First-principles data

Calculations on Sn$_{2}$GeSiO$_{8}$ in No. 82 with MACE-MPA-0 (machine-learned potential) yield a formation energy of -1.94 eV/atom.
Calculations on a sheet of B2CTe with DFT (LDA) yield a formation energy of 0.83 eV/atom.
Calculations on AlGaPAs in P3m1 (3 + 3 superlattice) with MACE-MPA-0 (machine-learned potential) yield a formation energy of -0.47 eV/atom.
With DFT (r2SCAN), we obtain for CoNiSi$_{2}$Ge$_{2}$ in No. 166 (superlattice with 4/4 periodicity) a formation energy of -0.23 eV/atom.
With rSCAN, we obtain for GaAlNAs in No. 156 (remark: doubtful: it includes the strain energy of another functional's geometry) a formation energy of -0.35 eV/atom.
With DFT (LDA), we obtain for a sheet of ScSbSeTe2 (remark: doubtful: it includes the strain energy of another functional's geometry) a formation energy of -0.64 eV/atom.
With SevenNet-l3i5 (machine-learned potential), we obtain for CeLaTa$_{2}$SeS in No. 99 (superlattice with 1/1 periodicity) a formation energy of -0.71 eV/atom.
Calculations on SnNi$_{3}$ in No. 59 with PET-OMat-S (machine-learned potential) yield a formation energy of -0.17 eV/atom. As measured, SnNi3 (P63/mmc) has a formation enthalpy of -93.8 kJ/mol, or -0.243 eV per atom.
With DFT-PBEsol, we obtain for TiVCo4Sn2 in P4/nmm (2 + 2 superlattice) (remark: doubtful) a formation energy of -0.27 eV/atom.
With DFT (LDA), we obtain for MoTeSe in R3m (remark: doubtful: it includes the strain energy of another functional's geometry) a formation energy of -0.47 eV/atom.
Calculations on a sheet of TaS2 with PET-MAD-S 1.6 (machine-learned potential) (remark: doubtful: it includes the strain energy of another functional's geometry) yield a formation energy of -1.19 eV/atom.
With PET-OMat-S (machine-learned potential), we obtain for AuNiPdIn in P3m1 a formation energy of 0.09 eV/atom.
Calculations on TiMoSiGe in P3m1 (3 + 3 superlattice) with DFT (LDA) (remark: doubtful: it includes the strain energy of another functional's geometry) yield a formation energy of -0.35 eV/atom.
Calculations on Ru$_{4}$Ir$_{2}$CoNi in No. 59 (superlattice with 2/2 periodicity) with MACE-MPA-0 (machine-learned potential) yield a formation energy of 0.07 eV/atom.
Calculations on Cd$_{2}$Hg$_{2}$S$_{2}$TeSe in No. 6 (superlattice with 1/1 periodicity) with PET-MAD-S 1.6 (machine-learned potential) yield a formation energy of -0.47 eV/atom.
With DFT (LDA), we obtain for ordered Hf$_{0.5}$Ti$_{0.5}$N in No. 187 a formation energy of -2.09 eV/atom.
Calculations on WMoCSi in No. 156 with DFT-PBEsol yield a formation energy of -0.11 eV/atom.
With DFT-PBE, we obtain for BaSrPt$_{2}$As$_{2}$ in No. 187 (superlattice with 2/2 periodicity) (remark: doubtful: it includes the strain energy of another functional's geometry) a formation energy of -0.93 eV/atom.
With DFT-PBEsol, we obtain for PdRuFe$_{4}$ in No. 65 (superlattice with 1/1 periodicity) (remark: doubtful: it includes the strain energy of another functional's geometry) a formation energy of 0.15 eV/atom.
With MACE-MPA-0+D3(BJ) (machine-learned potential), we obtain for In$_{2}$Ga$_{2}$Sb$_{3}$As in No. 6 (superlattice with 2/2 periodicity) a formation energy of -0.09 eV/atom.
With DFT (LDA), we obtain for cubic perovskite strontium zirconium trioxide (remark: doubtful: it includes the strain energy of another functional's geometry) a formation energy of -3.64 eV/atom. Experimentally, SrZrO3 (Pnma) has a formation enthalpy of -422.6 kcal/mol (298 K).
With DFT-PBE, we obtain for AlInMnNi in No. 99 (superlattice with 1/1 periodicity) a formation energy of -0.19 eV/atom.
With MS2, we obtain for CsSnIBr$_{2}$ in No. 123 (remark: doubtful: it includes the strain energy of another functional's geometry) a formation energy of -1.24 eV/atom.
Calculations on V$_{2}$GaN MAX phase with DFT-PBE yield a formation energy of -0.79 eV/atom.